Computed values

SCAN run on L12 GeNi3 (Pm-3m), at 8 GPa finished: mean Fermi velocity = 1.718 10⁵ m/s
DFT (PBE) run on InGaAl2Sb4 (Cm) finished: formation energy = -0.1 eV per atom
DFT (PBEsol) run on half-Heusler NiSnTi (remark: without LO-TO splitting) finished: highest zone-center phonon = 254 cm⁻¹; vs measured: highest zone-centre phonon 255 cm⁻¹ (Raman spectroscopy)
r2SCAN meta-GGA run on monoclinic PtSi8Ti6Zr (Pm), +2.25% uniaxial strain along [001] finished: volume = 15 Å³ per atom
DFT (PBEsol) run on rhombohedral C3Ge2Si5 (R3m) finished: lattice constant a = 3.245 Å, lattice constant c = 44.48 Å, density = 3.950 g/cm³, mean distance to the nearest neighbour = 1.991 Å, shortest distance from Ge to its first shell of neighbours = 2.302 Å, longest distance from Ge to its first shell of neighbours = 2.402 Å
r2SCAN+D3(BJ) run on Janus SSeSn, +1% biaxial strain in the (0001) plane finished: energy relative to the unstrained cell = 2.188 meV/atom, mean in-plane stress, positive in tension = 1.418 GPa
DFT (PBEsol) run on monoclinic AlGa2N3 (Cm), +3% biaxial strain in the (100) plane finished: theoretical band gap = 2.1 eV; vs measured: AlGa2N3 (alloy, P63mc): band gap 4.09 eV (film, photoluminescence peak)
DFT (PBE) run on cubic InN4Sc3 (P-43m), +1% biaxial strain in the (111) plane finished: electron effective mass = 0.32 electron masses